CrTeO6 [P4/mmm]
functional: r2SCAN meta-GGA
volume: 12.5 Å³ per atom

YBiTe [P4/nmm]
functional: r2SCANh
volume: 29.7 Å³ per atom

Y2FeMoCSi2 [Cm]
functional: DFT (PBEsol)
volume: 16.1 Å³ per atom

FeCo2Ni [I-4m2], -1.6% biaxial strain in the (001) plane
functional: MEAM (force field)
volume: 11.1 Å³ per atom

sodium carbodiimide (Na2CN2) [C2/m], +1% (001) biaxial strain
functional: HSE06 hybrid DFT
volume: 13.3 Å³ per atom

Cr3WB4 [Pc]
functional: DFT (PBEsol)
volume: 8.7 Å³ per atom

Cd2Zn4S2TeSe3 [Cm], -1% uniaxial strain along [001]
functional: HSE06 hybrid DFT
volume: 24.7 Å³ per atom

Pb8S3Se4Te [P4/mmm]
functional: SCAN
volume: 28.7 Å³ per atom

bcc metallic silver
functional: SCC-DFTB (tight binding)
volume: 19.3 Å³ per atom
experimental value: Ag (Fm-3m): volume = 17.06 Å³/atom (diffraction)

Rb2Ga2As2O [C2/m]
functional: r2SCAN meta-GGA
volume: 24.5 Å³ per atom

CrGa12 [Im-3]
functional: vdW-DF3-opt2
volume: 16.7 Å³ per atom

Co4In3Ni3 [P3m1]
functional: DFT (PBEsol)
volume: 14.2 Å³ per atom

Pd5PbSb [P4/mmm]
functional: DFT (PBEsol)
volume: 17.4 Å³ per atom

BaCuTiH6 [F-43m], uniaxial strain ∥ [111]: -0.5%
functional: PET-OMat-S (machine-learned potential)
volume: 12.7 Å³ per atom

Fe7InN2 [P4/mmm]
functional: PET-OMat-S (machine-learned potential)
volume: 11.3 Å³ per atom

zincblende SiGe
functional: DFT (PBEsol)
volume: 21.3 Å³ per atom

Mn3Fe7Pt2Pd2 [P4mm]
functional: DFT (PBEsol)
remark: not the ground state; doubtful: the cells may be in different spin or electronic states, so their differences needn't come from the stated change
volume: 12.6 Å³ per atom

NiAuAl4 [P3m1]
functional: DFT (PBEsol)
volume: 14.9 Å³ per atom

Zr2SnSe6 [P-31m]
functional: BEEF-vdW
volume: 28.9 Å³ per atom

CaIn2GeO6 [R3], 60% unlike-species pairs, R3 ordering
functional: MACE-MPA-0 (machine-learned potential)
volume: 13.3 Å³ per atom

CaBiSbB2O7 [R3]
functional: MACE-MPA-0 (machine-learned potential)
volume: 13.0 Å³ per atom

L12 Fe3Ga, uniaxial strain ∥ [111]: -1.5%
functional: DFT-LDA
volume: 11.1 Å³ per atom
experimental value: unstrained Fe3Ga (Pm-3m): volume = 12.67 Å³/atom (diffraction)

Hf4Fe4Cu2Rh2AlIn3 [Fmm2], -1% biaxial strain in the (001) plane
functional: CHGNet 0.3.0 (machine-learned potential)
volume: 15.7 Å³ per atom

VPd5 [Cmmm], -0.8% (100) biaxial strain
functional: SOGGA
volume: 14.0 Å³ per atom

MgCd3O4 [Cmmm], Immm-ordered
functional: SevenNet-0 (machine-learned potential)
volume: 12.8 Å³ per atom

CaFeCl5 [C2/c]
functional: MACE-MPA-0 (machine-learned potential)
remark: not the ground state
volume: 26.7 Å³ per atom

Hf3TiSe8 [R-3m]
functional: rev-vdW-DF2
volume: 24.8 Å³ per atom

silver(I) dicyanamide (AgC2N3) [Pnma], +2.4% (100) biaxial strain
functional: DFT (PBEsol)
volume: 15.5 Å³ per atom
experimental value: unstrained AgC2N3 (Pnma): volume = 14.53 Å³/atom (diffraction)

Mg2GaAl3O8 [R3m], +2.4% (10-10) biaxial strain
functional: r2SCAN meta-GGA
volume: 9.9 Å³ per atom

TiPd2Co [P4/mmm]
functional: MS2
volume: 13.7 Å³ per atom

C4H8N3O4As [P1]
functional: PET-MAD-S 1.6+D3(BJ) (machine-learned potential)
volume: 9.7 Å³ per atom

PdPtGe2S6 [Cm]
functional: r2SCAN+rVV10
volume: 21.4 Å³ per atom